Calculated properties

MoS2Se2W (space group P-6m2, no. 187), +1.5% biaxial strain in the (0001) plane / HSE06@PBE / calculated smallest direct gap: 1.036 eV; vs measured: MoS2Se2W (alloy, P63/mmc): optical gap = 1.74 eV (nanostructure, UV-Vis absorbance)
Cd2SSe (space group R3m, no. 160), +1.5% biaxial strain in the (0001) plane / r2SCAN meta-GGA / calculated smallest direct gap: 1.012 eV
CuI (space group P-3m1) / PBE+D3(BJ) / calculated smallest direct gap: 1.578 eV; vs measured: CuI (F-43m): band gap = 2.95 eV (298 K)
AlSb (space group F-43m) / HSE06@PBE / calculated smallest direct gap: 1.935 eV; vs measured: smallest direct gap = 2.3 eV
MoN2O2Ti (space group C2/m, no. 12), -0.5% biaxial strain in the (010) plane / DFT-LDA / calculated smallest direct gap: 1.548 eV
HfSe2, free-standing 2D crystal, on the lattice of HfS2 / HSEsol / calculated smallest direct gap: 2.095 eV
AsIn2P (space group P3m1, no. 156) / HSE06 hybrid DFT / calculated smallest direct gap: 0.886 eV
cubic O3SrTi (space group Pm-3m, no. 221), -1.6% uniaxial strain along [111] / PBE+U / calculated smallest direct gap: 2.425 eV; vs measured: unstrained O3SrTi (perovskite, Pm-3m): smallest direct gap = 3.75 eV (ellipsometry)
Zr3Hf3N8 (space group Imm2) / r2SCAN meta-GGA / calculated smallest direct gap: 1.280 eV
O6Si2Sn (space group C222, no. 21), at 3 GPa / DFT-LDA / calculated smallest direct gap: 3.284 eV
GeO4Si (space group P321, no. 150), -1% biaxial strain in the (0001) plane / DFT (PBEsol) / calculated smallest direct gap: 3.921 eV
GeSiSn2 (space group P-4m2, no. 115) / HSE06+D3(BJ) (remark: doubtful: the step to a band edge, which was taken from another method's bands, may not hold here) / calculated smallest direct gap: 0.643 eV
B1 CaSe / r2SCANh+D4+SOC / calculated smallest direct gap: 3.994 eV; vs measured: smallest direct gap = 4.9 eV (at an unstated temperature)
Ga2AlPAs2 (space group Pm) / HSE06@PBE / calculated smallest direct gap: 1.966 eV
Br2CdHgI2 (space group P-4m2, no. 115), -0.5% uniaxial strain along [110] / B3LYP / calculated smallest direct gap: 2.454 eV
CaH2O2 (space group P-3m1, no. 164), +0.75% biaxial strain in the (0001) plane / PBE0 / calculated smallest direct gap: 6.691 eV